DFT results

r2SCAN meta-GGA run on Al2GaMn [P4_2/mnm] finished: bulk modulus = 93 GPa
r2SCAN+U run on Mg2MnP2O8 [P2_1/c] finished: bulk modulus = 76 GPa
r2SCAN+rVV10 run on CoTaTi2 [Fm-3m] finished: bulk modulus = 141 GPa
r2SCAN meta-GGA run on indium antimonate [P2/c] finished: bulk modulus = 179 GPa
r2SCAN+U run on vanadium(III) sulphate [P2_1/c] finished: bulk modulus = 59 GPa
r2SCAN meta-GGA run on LiCu2Si [Fm-3m] finished: bulk modulus = 117 GPa
r2SCAN+rVV10 run on Zn2InPN4 [Pmn21] finished: bulk modulus = 185 GPa
r2SCAN meta-GGA run on AcIr2Ge2 [P4/nmm] finished: bulk modulus = 152 GPa
r2SCAN meta-GGA run on titanium diarsenide [Pnnm] finished: bulk modulus = 113 GPa
r2SCAN+rVV10 run on TiTe4 [P4/mcc] finished: bulk modulus = 34 GPa
r2SCAN meta-GGA run on Co3Mn2Si [P6_3/mmc] finished: bulk modulus = 165 GPa
r2SCAN meta-GGA run on tetragonal yttrium disilicide finished: bulk modulus = 91 GPa
r2SCAN meta-GGA run on Al3PdTa2 [P6_3/mmc] finished: bulk modulus = 181 GPa
r2SCAN meta-GGA run on Ti3V2Ge3 [P63/mcm] finished: bulk modulus = 145 GPa
r2SCAN+rVV10 run on TlAsO4 [I41/a] finished: bulk modulus = 140 GPa
r2SCAN+rVV10 run on Au3YCa2 [Cmcm] finished: bulk modulus = 64 GPa
r2SCAN meta-GGA run on Ti4Cd3 [I4/mmm] finished: bulk modulus = 97 GPa
r2SCAN meta-GGA run on AlZr4Ge [I422] finished: bulk modulus = 115 GPa
r2SCAN meta-GGA run on ZrSc5N4 [C2/m] finished: bulk modulus = 150 GPa
r2SCAN+rVV10 run on Ru2SeS3 [R-3] finished: bulk modulus = 178 GPa
r2SCAN meta-GGA run on Ga3RhCa3 [C2/m] finished: bulk modulus = 51 GPa
r2SCAN+U run on CrVO4-type TiPO4 [Cmcm] finished: bulk modulus = 106 GPa [experimental value: bulk modulus 72 GPa (single crystal, room-temperature X-ray diffraction under pressure)]
r2SCAN+rVV10 run on DyNaCl4 [P-1] finished: bulk modulus = 27 GPa
r2SCAN meta-GGA run on AgCO3 [C2/c] finished: bulk modulus = 69 GPa
r2SCAN+rVV10 run on indium monosulfide [Fm-3m] finished: bulk modulus = 69 GPa
r2SCAN meta-GGA run on TaTi2C2 [C2/c] finished: bulk modulus = 202 GPa
r2SCAN meta-GGA run on Hf3Si2 [P4/mbm] finished: bulk modulus = 150 GPa
r2SCAN meta-GGA run on BaTa8O14 [Pbam] finished: bulk modulus = 205 GPa
r2SCAN meta-GGA run on MnCuTlS2 [I-4m2] finished: bulk modulus = 43 GPa
r2SCAN meta-GGA run on Co2MnY2 [Immm] finished: bulk modulus = 82 GPa
r2SCAN+U run on gillespite-type CrCaSi4O10 finished: bulk modulus = 107 GPa
r2SCAN meta-GGA run on YSi3 [I4/mmm] finished: bulk modulus = 93 GPa